Formula & Symmetry & System & Functional & Remark & Energy of formation [eV per atom] & experiment \\
\hline
Ca2Ag2ZnNi7 & Pm & - & r2SCAN & - & -0.06 & - \\
Fe3Co2Mn & P-3m1 & - & r2SCAN & - & -0.06 & - \\
NbSe₈Sn₂Ti & P3m1 & - & r2SCAN & doubtful: it includes the strain energy of another functional's geometry & -0.74 & - \\
Hf2V2SSe7 & P3m1 & - & r2SCAN+D3(BJ) & - & -1.06 & - \\
AgNa₂Se₄V & I-42m & - & r2SCAN & - & -0.78 & - \\
RhRu7 & Fm-3m & - & BEEF-vdW & - & 0.09 & - \\
BIr₆Ti₂ & Fm-3m & - & TPSS & doubtful: it includes the strain energy of another functional's geometry & -0.70 & - \\
HfS₆SnW & P3m1 & - & LDA & doubtful: it includes the strain energy of another functional's geometry & -0.90 & - \\
In₃Pd₂ & P6₃/mmc & - & rev-vdW-DF2 & - & -0.34 & In3Pd2 (P-3m1): formation enthalpy = -276.1 kJ/mol, or -0.5724 eV/atom (powder, 320 K, tin solution calorimetry) \\
NiAs-type TeZr & - & - & HSE06 & - & -1.01 & - \\
Cd₄NbO₉Ta & P3c1 & - & r2SCAN & - & -2.14 & - \\
Mg2SiGeP2As2 & P1 & P1 order with 58% unlike pairs & MS1 & doubtful: it includes the strain energy of another functional's geometry & -0.39 & - \\
Se₄SnV & C2/m & - & N12 & doubtful: it includes the strain energy of another functional's geometry & -0.38 & - \\
NiBiNO & P4/nmm & - & r2SCAN & doubtful & -0.20 & - \\
Ga₂NbO₄ & Imma & - & r2SCAN & - & -1.84 & - \\
CoMoNb₂ & P4/mmm & - & LDA & doubtful: it includes the strain energy of another functional's geometry & -0.05 & - \\